K2AgSbS4 in Fddd by PET-MAD-S 1.6 (machine-learned potential) => volume 29 Å³ per atom [observed: K2AgSbS4 (Pnn2): volume = 27.04 Å³/atom (diffraction)]
VAl3 in I4/mmm, on the lattice of TaAl3 by r²SCAN => density of states within about 0.2 eV of the Fermi level 0.173 states/eV per atom, mean Fermi velocity 2.167 10⁵ m/s
Sr3ReH7 in P63/mmc, #194, +3% axial strain along [0001] at fixed cross-section by GGA-PBEsol => mean distance to the nearest neighbour 2.059 Å, shortest distance from H to its first shell of neighbours 1.796 Å, longest distance from H to its first shell of neighbours 2.475 Å
NaLi3H8N4 in C2, at 1.5 GPa by r²SCAN => volume 8 Å³ per atom
ordered Ge0.4Si0.6 in R3m, #160, (0001) biaxial strain, ε = +2.4% by Tersoff (force field) => energy relative to the unstrained cell 14.74 meV/atom, mean in-plane stress, positive in tension 4.521 GPa
BaNi2V2O8 in R-3 by r²SCAN => largest spin moment on one atom 1.640 μB [observed: ordered moment = 1.55 μB (for Ni, 8 K, neutron powder diffraction)]
zircon-type cerium(III) vanadate by GGA-PBE => theoretical band gap 0.0 eV [observed: band gap = 1.8 eV (powder, diffuse reflectance)]
YAlO3 in R32 by GGA-PBEsol (remark: doubtful) => hole mass (harmonic mean over directions) 1.714 m_e
Cr3FeO6 in R3, #146 by MACE-MPA-0 (machine-learned potential) => lowest optical phonon at the zone centre (negative if imaginary) 137.9 cm⁻¹
argentous fluoride (AgF) in Fm-3m, #225, in the NaF lattice by r²SCAN (remark: doubtful) => density of states within about 0.2 eV of the Fermi level 0.156 states/eV per atom
moly disulfide (MoS2), two-dimensional (2D) nanosheet by HSE06@PBE => theoretical smallest direct gap 2.335 eV
zirconium(IV) molybdate (ZrMo2O8), two-dimensional (2D) nanosheet by r²SCAN (remark: doubtful) => hole mass (harmonic mean over directions) 5.854 m_e
Ti2W5 in Fmmm, #69, under uniaxial strain of -0.75% in the [001] direction by GGA-PBEsol => longest distance from W to its first shell of neighbours 2.745 Å, mean transverse strain 0.225 %
ordered AlSb0.25As0.75 in P-43m, #215 by PW91 => shear modulus (Hill average) 36.74 GPa, Young's modulus (Hill average) 92.14 GPa, elastic constant C11 96.58 GPa, elastic constant C12 45.41 GPa, elastic constant C44 46.81 GPa
lutetium hexaboride (LuB6) in Pm-3m, #221 by r²SCAN => bulk modulus 182 GPa
Hf2WPtSi4 in Pm by PET-OMat-S (machine-learned potential) => shear modulus (Hill average) 58.98 GPa, Young's modulus (Hill average) 157.5 GPa
Li3Cu2SbO6 in C2/m by LDA => mean distance from the Cu site to its 6 nearest neighbours 2.128 Å
Bi2InSbSe6, two-dimensional (2D) nanosheet by r²SCAN (remark: doubtful) => ionization potential 5.7 eV
B2 YZn, (111) biaxial strain, ε = -2% by PET-MAD-S 1.6 (machine-learned potential) => energy relative to the unstrained cell 7.038 meV/atom, mean in-plane stress, positive in tension -2.546 GPa
Pr2ZnO4 in I4/mmm, #139 by CHGNet 0.3.0 (machine-learned potential) => elastic constant C44 23.21 GPa, Poisson's ratio (Hill average) 0.365, longitudinal speed of sound in a polycrystal 5.024 km/s, transverse speed of sound in a polycrystal 2.318 km/s, elastic Debye temperature 318.1 K
fcc palladium by GGA-PBEsol => density of states within about 0.2 eV of the Fermi level 2.126 states/eV per atom, mean Fermi velocity 2.945 10⁵ m/s
beta-Ge3N4 in P63/m, started as P63 by GGA-PBEsol => energy relative to the I-43d structure -48.60 meV/atom
Ga3PAs2 in Cm, #8 by HSE06@PBE => theoretical band gap 1.3 eV
titanium(IV) oxide (TiO2) in P3121, #152 by GGA-PBEsol => volume 20 Å³ per atom [observed: TiO2 (P42/mnm): volume = 10.41 Å³/atom (diffraction)]
MgGeO2 in Cmc21, #36 by rev-vdW-DF2 => mean electron effective mass 0.42 electron masses
rubidium hydride (RbH) in Fm-3m, #225, in the KH lattice by HSE03 => theoretical band gap 3.5 eV
SnSSe in Cm, #8, +2% axial strain along [010] at fixed cross-section by PBE+D3(BJ) => mean electron effective mass 0.33 electron masses
CsCl-type ZrCu, (001) biaxial strain, ε_∥ = +1.5%, ε_⊥ = 0 by r²SCAN => mean distance to the nearest neighbour 2.847 Å, shortest distance from Zr to its first shell of neighbours 2.847 Å, longest distance from Zr to its first shell of neighbours 2.847 Å
carbon diselenide (CSe2) in Ima2, #46 by GGA-PBE (remark: doubtful: it includes the strain energy of another functional's geometry) => formation energy 0.8 eV per atom
norsethite BaMgC2O6 in R-3c, #167, external pressure of 4 GPa by GGA-PBE => volume 12 Å³ per atom [observed: BaMgC2O6 (R32) at ambient pressure: volume = 12.21 Å³/atom (diffraction)]
Ca2ZrTaO6 in P4/mmm by AM05 => theoretical band gap 0.0 eV
ordered HfS0.5Se1.5 in P3m1, #156 by GW (G0W0 from PBE) => theoretical smallest direct gap 2.081 eV [observed: HfS0.5Se1.5 (alloy, P-3m1): band gap = 1.35 eV (300 K, optical absorption edge)]